Pb4 S5 Sn1 (I4/mmm)
functional: hybrid DFT (HSE06)
calculated minimum direct band gap: 0.44 eV
calculated density: 7.04 g/cc
energy relative to the most stable decomposition products: 22 meV/atom

potassium plumbate (Cmc2$_{1}$)
functional: r²SCANh
calculated minimum direct band gap: 2.67 eV
calculated band gap with SOC: 2.66 eV
calculated density: 5.02 g/cc
energy relative to the most stable decomposition products: 26 meV/atom

P2 S6 Sb1 Tl1 (P2$_{1}$)
functional: hybrid DFT (HSE06)
calculated minimum direct band gap: 2.68 eV
measured: band gap 2.34 eV (powder, diffuse reflectance)

ordered GaSb$_{0.25}$P$_{0.75}$ (P$\bar{4}$3m)
functional: hybrid DFT (HSE06)
calculated minimum direct band gap: 1.09 eV
calculated band gap with SOC: 0.98 eV
calculated density: 4.58 g/cc
energy relative to the most stable decomposition products: 65 meV/atom

ordered Cd$_{0.8}$Zn$_{0.2}$O (R3m)
functional: hybrid DFT (HSE06)
calculated minimum direct band gap: 1.08 eV
measured: Cd0.8Zn0.2O (alloy, Fm-3m): optical gap 2.52 eV (film, Optical gap)

ordered ZnSe$_{0.2}$S$_{0.8}$ (I$\bar{4}$)
functional: hybrid DFT (HSE06)
calculated minimum direct band gap: 3.06 eV
calculated density: 4.31 g/cc
energy relative to the most stable decomposition products: 5 meV/atom

rock-salt yttrium mononitride
functional: DFT (r2SCAN)
calculated minimum direct band gap: 0.98 eV
measured: smallest direct gap 1.45 eV (powder, optical absorption edge)

Ag2 Cu1 P1 Te4 (I$\bar{4}$2m)
functional: HSEsol
calculated minimum direct band gap: 0.29 eV
calculated density: 6.09 g/cc

Ca2 Cd1 Se3 (Cc)
functional: hybrid DFT (HSE06)
calculated minimum direct band gap: 3.27 eV

Ba2 Lu2 O5 (Ima2)
functional: hybrid DFT (HSE06)
calculated minimum direct band gap: 3.80 eV
calculated band gap with SOC: 3.75 eV

Ag2 Mg2 O6 Te1 (C2/m)
functional: hybrid DFT (HSE06)
calculated minimum direct band gap: 2.82 eV

GaAsO4 (Cmmm)
functional: r²SCANh
calculated minimum direct band gap: 2.70 eV
calculated density: 6.13 g/cc
measured: GaAsO4 (hexagonal, P3121): density 4.2 g/cm³ (calculated from X-ray cell)

Ba1 O3 Zn2 (Cmc2$_{1}$)
functional: hybrid DFT (HSE06)
calculated minimum direct band gap: 3.53 eV
calculated band gap with SOC: 3.53 eV

CaZnSi$_{2}$O$_{6}$ clinopyroxene
functional: hybrid DFT (HSE06)
calculated minimum direct band gap: 6.36 eV

Sr2Ti3O8 (Cmmm)
functional: hybrid DFT (HSE06)
calculated minimum direct band gap: 3.43 eV
calculated band gap with SOC: 3.04 eV
calculated density: 4.94 g/cc
energy relative to the most stable decomposition products: 49 meV/atom

K1 O2 Tb1 (R$\bar{3}$m)
functional: hybrid DFT (HSE06)
remark: 4f levels left out
calculated minimum direct band gap: 5.58 eV